First-principles data

Formula  Symmetry  Case  Theory  Remark  Result  lab value
CrB-type AlHf  -  -  MS2  -  calculated energy gap 0.0 eV  -
sphalerite (SZn)  -  -  GW (G₀W₀@PBE)  -  calculated energy gap 3.1 eV  band gap = 3.6 eV (sphalerite, at Γ)
CFKO3Sr  P-6m2, no. 187  uniaxial strain ∥ [0001]: +3%  CHGNet 0.3.0 (machine-learned potential)  -  average volume per atom 17 Å3/atom  unstrained CFKO3Sr (P-6m2): volume = 16.07 Å³/atom (293 K, diffraction)
antifluorite Li2Te  -  uniaxial strain ∥ [001]: +0.75%  PBE0@PBE  -  calculated minimum direct band gap 4.537 eV  -
O2Ti  Fd-3m, no. 227  at the lattice parameters of SnO2  revPBE  -  calculated energy gap 2.7 eV  unstrained O2Ti (phase not stated): band gap = 3.0 eV (298 K)
demicheleite-(Br) (BiBrS)  -  uniaxial strain ∥ [010]: +0.75%  DFT-LDA  -  calculated minimum direct band gap 1.814 eV  BiBrS (Pnma): smallest direct gap = 1.97 eV (nanostructure, diffuse reflectance)
O6PbSrZr2  P4/mmm, no. 123  -  DFT (PBEsol)  -  energy relative to the Cmmm phase 34.61 meV/atom  -
BiSbTe3  R3m, no. 160  under biaxial strain of -2.25% in the (0001) plane, other dimensions fixed  CHGNet 0.3.0+D3(BJ) (machine-learned potential)  without LO-TO splitting  highest Γ-point phonon frequency 144 cm^-1  unstrained BiSbTe3 (alloy, R-3m): highest zone-centre phonon = 155.5 cm⁻¹ (Raman)
GaLi2Ni3  R-3m, no. 166  ε_biax = -1% in the (10-10) plane  DFT (PBEsol)  -  lattice parameter c 11.54 Å; crystallographic density Dx 5.758 g/cm³; average distance from each atom to its closest neighbor 2.479 Å; shortest Ga–neighbor distance in the first coordination shell 2.359 Å; longest center-to-vertex distance in the Ga coordination polyhedron 2.363 Å; out-of-plane strain ε⊥ for the (10-10) orientation 0.748 %  -
HfN2Ti  P4/mmm, no. 123  -  r2SCAN meta-GGA  -  density of states N(E) averaged over approximately EF ± 0.2 eV 0.406 states/eV per atom; mean magnitude of the group velocity on the Fermi surface 7.421 10⁵ m/s  -
C2Ge3S2  P3, no. 143  ε_biax = +3% in the (0001) plane  AM05  -  calculated energy gap 0.0 eV  -
Ag3CdSnZn3  Pmm2, no. 25  ε_biax = -0.8% in the (100) plane  MACE-MPA-0 (machine-learned potential)  -  average volume per atom 19 Å3/atom  -
MoSe4W  P-6m2, no. 187  -  PBE+D3(BJ)  -  static dielectric constant κ 14  -
S2Ti  P-3m1, no. 164  ε_biax = +2% in the (0001) plane  GFN1-xTB (tight binding)  doubtful: it relaxed to a cell whose proportions differ from the given one's by over 8%  average volume per atom 18 Å3/atom  unstrained S2Ti (P-3m1): volume = 19.14 Å³/atom (diffraction)
Ba3Ti2SnO9  Cmmm  -1.2% uniaxial strain along [100]  SevenNet-0 (machine-learned potential)  -  average volume per atom 14 Å3/atom  -
HfN3Zr2  Immm, no. 71  -  r2SCAN meta-GGA  -  density of states N(E) averaged over approximately EF ± 0.2 eV 0.314 states/eV per atom  -
AsInPSb  Pmm2, no. 25  ε_biax = -1.5% in the (010) plane  DFT (PBEsol)  -  lattice parameter a 3.921 Å; lattice parameter b 5.583 Å; lattice parameter c 4.007 Å; crystallographic density Dx 6.484 g/cm³; average distance from each atom to its closest neighbor 2.729 Å; shortest P–neighbor distance in the first coordination shell 2.750 Å  -
O6SnSr2Zr  P4/mcc, no. 124  -  rigid-ion Morse (force field)  -  highest zone-center phonon frequency of the computed cell 927.7 cm^-1; energy relative to the I4/m ordering 1.502 meV/atom  -
GeSi5  C2/m  -  GFN1-xTB (tight binding)  -  average volume per atom 22 Å3/atom  -
Mo4Se5Te3  Pm  -  PBE+D3(BJ)  -  wavenumber of the lowest-lying optical phonon at the Brillouin zone centre (negative if imaginary) 29.13 cm^-1  -
Cd4HgTe5  I-4, no. 82  -  vdW-DF-cx  doubtful: the gap is so narrow that the bands may be inverted  electron effective mass 0.03 m_e  -
CrMo2N4W  P-3m1, no. 164  -  r2SCAN meta-GGA  -  density of states N(E) averaged over approximately EF ± 0.2 eV 0.449 states/eV per atom  -
PtPdSi2  Pmn21  +1.5% uniaxial strain along [010]  PET-MAD-S 1.6 (machine-learned potential)  -  ΔE vs. the undeformed cell 1.477 meV/atom; applied uniaxial stress (σ > 0 for tension) 2.158 GPa  -
Co2IrNi  P3m1, no. 156  -  MACE-MPA-0 (machine-learned potential)  -  C44 83.06 GPa; ν (Hill average) 0.306; longitudinal wave velocity of the polycrystalline aggregate 5.523 km s⁻¹; shear sound speed (polycrystalline) 2.919 km s⁻¹; Debye temperature from elastic wave velocities 423.0 K  -